Computed values

G0W0@r²SCAN run on Ra2PO2N2H in #19 finished: bandgap calculated with G0W0 = 5.08 eV
G0W0@r²SCAN run on CsYTe2 in R-3m finished: bandgap calculated with G0W0 = 2.61 eV
G0W0@r²SCAN run on AlPS4 in P21/c finished: bandgap calculated with G0W0 = 4.60 eV
G0W0@r²SCAN run on Ge5O25As6 in #148, atoms: as cut finished: bandgap calculated with G0W0 = 6.11 eV
G0W0@r²SCAN run on Fr3SbTe3 in R3m finished: bandgap calculated with G0W0 = 2.56 eV
G0W0@r²SCAN run on Sn3O4 in P21/c finished: bandgap calculated with G0W0 = 3.06 eV; vs expt.: Sn3O4 (P21/c): band gap = 2.46 eV (powder, nanostructure, UV-vis diffuse reflectance)
G0W0@r²SCAN run on TiO2 in C2/m finished: bandgap calculated with G0W0 = 4.22 eV; vs expt.: TiO2 (TiO2(B)): band gap = 3.0 eV (n-type)
G0W0@r²SCAN run on Sr6TiSi5O18 in C2 finished: bandgap calculated with G0W0 = 7.61 eV
G0W0@r²SCAN run on WVBiO7 in #4 finished: bandgap calculated with G0W0 = 2.94 eV
G0W0@r²SCAN run on MgLiCs2AsSe in #12 finished: bandgap calculated with G0W0 = 2.83 eV
G0W0@r²SCAN run on AlSiTe in #166 finished: bandgap calculated with G0W0 = 1.89 eV
G0W0@r²SCAN run on ZnGaIO6 in P42nm, atoms: as cut finished: bandgap calculated with G0W0 = 2.89 eV